First-principles data

compound	symmetry	method	result	experimental value
Si2COS	Cc	SevenNet-l3i5 (machine-learned potential)	Hill shear modulus 41.77 GPa; VRH Young's modulus 100.0 GPa; VRH Poisson's ratio 0.197; polycrystalline longitudinal elastic wave velocity vl 6.864 km s⁻¹; polycrystalline shear wave velocity 4.216 km s⁻¹; Debye temperature ΘD from the average sound velocity 544.9 K	-
Pd	Fm-3m	PET-OMAD-S (machine-learned potential)	Hill shear modulus 32.33 GPa; VRH Young's modulus 92.18 GPa; c11 219.8 GPa; c12 198.9 GPa; c44 65.59 GPa; VRH Poisson's ratio 0.425	shear modulus = 44.1 GPa (polycrystal, 293 K), Young's modulus = 117 GPa (99.5% purity), C11 = 227 GPa (single crystal), C12 = 176 GPa (fcc, 298 K), C44 = 71.2 GPa (0 K, low-temperature limit), Poisson's ratio = 0.394 (fcc, 298 K, annealed)